{"formula": "RbTlI2", "sg": "R3m", "xc": "DD-r²SCANH", "calculated smallest direct gap [eV]": 4.739}
{"formula": "tetragonal ZnGa₂Se₄", "sg": "P4̄2m", "xc": "WC", "calculated smallest direct gap [eV]": 1.080, "measured": "ZnGa2Se4 (defective stannite, I-42m): band gap 2.44 eV (single crystal, 0 K, temperature-dependent optical absorption)"}
{"formula": "rhombohedral RbIrSe₂", "sg": "R3m", "case": "lattice parameters set to KIrSe₂ values", "xc": "HSE06", "calculated smallest direct gap [eV]": 2.138}
{"formula": "monoclinic AgAsO₃", "sg": "C2/m", "xc": "HSE06", "calculated smallest direct gap [eV]": 2.057}
{"formula": "orthorhombic BaMg₂O₃", "sg": "Immm", "case": "at 4 gigapascals", "xc": "r2SCAN", "calculated smallest direct gap [eV]": 4.125}
{"formula": "ilmenite-type ZnTiO₃", "sg": "R3̄", "xc": "MS-B86bl", "calculated smallest direct gap [eV]": 3.325, "measured": "band gap 3.1 eV"}
{"formula": "β-Mg₂SiO₄", "xc": "evGW0@r²SCAN", "calculated smallest direct gap [eV]": 8.117, "measured": "Mg2SiO4 (forsterite, Pnma): band gap 8.4 eV (single crystal)"}
{"formula": "tetragonal ScNbO₄", "sg": "I4₁/a", "xc": "HSE06", "calculated smallest direct gap [eV]": 5.235, "measured": "ScNbO4 (monoclinic wolframite-type, P2/c): band gap 4.8 eV (powder, UV-vis diffuse reflectance)"}
{"formula": "monoclinic Nb₂MoS₅Se", "sg": "Cm", "xc": "HSE06+D3(BJ)", "remark": "doubtful", "calculated smallest direct gap [eV]": 0.401}
{"formula": "Rb2TlI3", "sg": "Immm", "case": "-0.75% biaxial strain in the (001) plane", "xc": "HSE06", "calculated smallest direct gap [eV]": 4.221, "energy relative to the unstrained cell [meV/atom]": 0.330, "mean in-plane stress, positive in tension [GPa]": -0.146}
{"formula": "Cd3HgSTe3", "sg": "P3m1", "case": "-1% uniaxial strain along [11-20]", "xc": "SOGGA11", "calculated smallest direct gap [eV]": 0.669}
{"formula": "rhombohedral Sc₂SbAsO₆", "sg": "R3m", "xc": "r²SCAN-L", "calculated smallest direct gap [eV]": 4.099}
{"formula": "tetragonal ordered In₀.₂Ga₀.₈Sb", "sg": "I4̄m2", "xc": "evGW@r²SCAN", "calculated smallest direct gap [eV]": 0.778}
{"formula": "tetragonal CaMgO₂", "sg": "P4/nmm", "xc": "DD-RSH-CAM", "calculated smallest direct gap [eV]": 6.105}
{"formula": "monoclinic ZrSe₂I₂", "sg": "C2/m", "xc": "vdW-DF2", "calculated smallest direct gap [eV]": 1.180}
{"formula": "Li2InCl3", "sg": "Immm", "xc": "BEEF-vdW", "calculated smallest direct gap [eV]": 3.452}